Computed values

When CaPt5 in P6/mmm is calculated with PW91, the V/N is 18.6 Å^3/atom.

When B2 AlRh is calculated with PBEsol, the V/N is 13.1 Å^3/atom.

When GaTi2 in P6_3/mmc, no. 194 is calculated with MACE-MPA-0 (machine-learned potential), the V/N is 16.3 Å^3/atom. In experiments on it, the volume is 16.15 Å³/atom (diffraction).

When GaBAs2 in I-42d, no. 122 is calculated with PBEsol, the V/N is 17.6 Å^3/atom.

When Ga2Y in P6/mmm, no. 191 is calculated with LDA, the V/N is 19.6 Å^3/atom. Experimentally, Ga2Y (P6/mmm) has a volume of 21.05 Å³/atom (diffraction).

When SnKP in P6_3mc, no. 186 is calculated with PET-OMAD-S (machine-learned potential), the V/N is 28.7 Å^3/atom.

We ran r²SCAN on Cu2SnSb in P-6m2, no. 187 and found that its V/N is 19.0 Å^3/atom.

When rock salt TaC in Fm-3m, no. 225 (biaxial ε∥ = -0.8%, (001) plane) is calculated with r²SCAN, the V/N is 11.0 Å^3/atom. When unstrained TaC (Fm-3m) is measured, the volume is 11.04 Å³/atom (diffraction).